DFT results

formula & space group & lab value & method & remark & result \\
\hline
AgBa₃SbO₆ & R3̄c, no. 167 & - & r2SCAN & - & formation energy from the elements -2.3 eV/atom \\
Cd₂P₂O₇ (cadmium pyrophosphate) & P4₁2₁2, no. 92 & - & r2SCAN & - & total magnetic moment per atom 0.0 μ_B/atom \\
OsPS & P2₁/c, no. 14 & - & r2SCAN & - & formation energy from the elements -0.6 eV/atom \\
Mg-Rh-Pd compound Mg₂RhPd & Pmma, no. 51 & - & r2SCAN & - & formation energy from the elements -0.6 eV/atom \\
GaN (gallium nitride) & - & volume 11.52 Å³/atom (diffraction) & HSE06 & - & atomic volume 11 Å³/atom \\
cobalt gallium boride (Co₂₀Ga₃B₆) & Fm3̄m, no. 225 & - & r2SCAN & - & atomic volume 10 Å³/atom \\
WSe2, doped with 10^20.65 cm⁻³ Nb, grown at 1100 °C with anion share 0.62 and 10^−1.5 bar of hydrogen, annealed at 475 °C & - & - & HSE06 defect energies with mass action & - & log₁₀(p/cm⁻³) 20.65; log10 dopant solubility [cm^-3] 21.03; dopant chemical potential relative to saturation -0.261 eV \\
Ti₃CuPS₄ & P2/m, no. 10 & - & r2SCAN & the magnetic order is undecided & maximum atomic magnetic moment μ_max 0.26 Bohr magnetons; magnetization 0.02 T; magnitude of the spin polarisation P at the Fermi energy 13 %; FM stabilisation energy against the most favourable competing order 2 meV per magnetic atom \\
strontium magnesium hafnium oxide (SrMgHfO₄) & Pmc2₁, no. 26 & - & r2SCAN & - & total magnetic moment per atom 0.0 μ_B/atom \\
K₂MoO₄ (dipotassium molybdate) & Fddd, no. 70 & K2MoO4 (C2/m): volume 18.21 Å³/atom (diffraction) & PBEsol & - & atomic volume 19 Å³/atom \\
TiN: the TiN(001) surface with 1 Cl, 1 O and 1 Ti added, structure e02017 & - & - & PBEsol & - & relative energy (starting structure = 0) -1.41 eV \\
lithium titanium oxide (Li₄Ti₅O₁₂) & C2/c, no. 15 & Li4Ti5O12 (alloy, Fd-3m): band gap 3.14 eV (film, 295 K, spectroscopic ellipsometry) & DD-r2SCANH & - & calculated band gap 5.2 eV \\